DFT results

According to r2SCAN+rVV10, NiPd₄In (Cmmm, orthorhombic) has a ΔEf of -0.3 eV/atom.

At the DFT (r2SCAN) level, C₆H₇NTe₃ (P2₁/m, monoclinic) (remark: doubtful: it includes the strain energy of another functional's geometry) shows a ΔEf of 0.2 eV/atom.

At the DFT (LDA) level, Ti₃Cu₄ (I4/mmm, tetragonal) shows a ΔEf of -0.1 eV/atom. Experimentally, it has a formation enthalpy of -68 kJ/mol (calorimetry).

According to DFT-PBEsol, CaNb₂In₄ (I4/mmm, tetragonal) has a ΔEf of -0.2 eV/atom.

According to SevenNet-0 (machine-learned potential), CoNi₂Ag₃Al₆ (Pm, monoclinic) (remark: doubtful: it relaxed to a cell whose proportions differ from the given one's by over 8%) has a ΔEf of -0.4 eV/atom.

According to DFT (r2SCAN), Ti₆C (P3̄1m, trigonal) has a ΔEf of -0.3 eV/atom.

According to DFT (r2SCAN), La₂GaNiO₆ (R3̄, rhombohedral) has a ΔEf of -2.7 eV/atom.

According to r2SCAN+D3(BJ), SrZnO2 (R-3m) (remark: doubtful: it includes the strain energy of another functional's geometry) has a ΔEf of -2.2 eV/atom.

At the DFT (LDA) level, beta-manganese monoboride (remark: doubtful: it includes the strain energy of another functional's geometry) shows a ΔEf of -0.1 eV/atom. Experiment gives it a formation enthalpy of -75.31 kJ/mol (298 K).

At the rSCAN level, Ga₅N₂P₂As (Imm2, orthorhombic) (remark: doubtful: it includes the strain energy of another functional's geometry) shows a ΔEf of -0.4 eV/atom.

According to DFT (r2SCAN), HfRuRhIn (P4̄3m, cubic) has a ΔEf of -0.8 eV/atom.

According to SevenNet-l3i5 (machine-learned potential), Co₇SnAl₄ (P3̄m1, trigonal) has a ΔEf of -0.3 eV/atom.

According to PET-MAD-S 1.6+D3(BJ) (machine-learned potential), Sr₂SnF₈ (C2/m, monoclinic) has a ΔEf of -3.6 eV/atom.

According to DFT (r2SCAN), Ru₃Ni (Imm2, orthorhombic) has a ΔEf of 0.1 eV/atom.

At the DFT (r2SCAN) level, SrFeCr2O8 (P-3m1) shows a ΔEf of -2.1 eV/atom.

At the DFT (LDA) level, Mn₈Te₃Se₅ (Cm, monoclinic) (remark: not the ground state; doubtful: it includes the strain energy of another functional's geometry) shows a ΔEf of 0.1 eV/atom.

At the DFT-PBEsol level, Ir₂AlIn (P3̄m1, trigonal) shows a ΔEf of -0.4 eV/atom.

At the DFT (r2SCAN) level, CrFeIr₂ (Pmmm, orthorhombic) (remark: doubtful: it relaxed to a cell whose proportions differ from the given one's by over 8%) shows a ΔEf of -0.1 eV/atom.

According to optB88-vdW, Li₂V₂Se₃S (P3m1, trigonal) (remark: doubtful: it includes the strain energy of another functional's geometry) has a ΔEf of -1.1 eV/atom.

At the DFT-PBEsol level, Ru4GaGe3 (R3) shows a ΔEf of -0.3 eV/atom.

According to hybrid DFT (HSE06), CrRuCo₄Al₂ (R3̄m, rhombohedral) (remark: doubtful: the cell isn't fully relaxed) has a ΔEf of -0.2 eV/atom.

According to DFT (r2SCAN), CrInAl₂ (I4/mmm, tetragonal) has a ΔEf of 0.0 eV/atom.

According to DFT-PBEsol, SnAg₂SbBi₂ (Cm, monoclinic) has a ΔEf of 0.0 eV/atom.

According to LAK, Fe₆CdSi (R3̄m, rhombohedral) (ferromagnetic order) (remark: doubtful: it includes the strain energy of another functional's geometry) has a ΔEf of 0.3 eV/atom.

At the hybrid DFT (HSE06) level, Mo₃VS₈ (Pmm2, orthorhombic) (remark: doubtful: it includes the strain energy of another functional's geometry) shows a ΔEf of -0.9 eV/atom.

According to HSE06+D3(BJ), TaSn₂S₂Se₄ (Cm, monoclinic) has a ΔEf of -0.6 eV/atom.

According to rVV10, NbZrSTe3 (P3m1) has a ΔEf of -0.7 eV/atom.

At the DFT-PBEsol level, Gd₉ZnGa₂ (Cmmm, orthorhombic) shows a ΔEf of -0.2 eV/atom.

According to rVV10, SiSb₄Se₇ (P3̄m1, trigonal) has a ΔEf of -0.2 eV/atom.

At the DFT (r2SCAN) level, Mo₆AlSi (P4/mmm, tetragonal) shows a ΔEf of 0.1 eV/atom.

According to SevenNet-l3i5 (machine-learned potential), Cu2Au6In (Immm) (remark: doubtful: it relaxed to a cell whose proportions differ from the given one's by over 8%) has a ΔEf of -0.1 eV/atom.

At the SevenNet-0 (machine-learned potential) level, neptunium tetrachloride (NpCl₄) (I4₁/amd, tetragonal) shows a ΔEf of -1.7 eV/atom. Measurements on it find a formation enthalpy of -984 kJ/mol (298.15 K, value selected in the NEA critical review).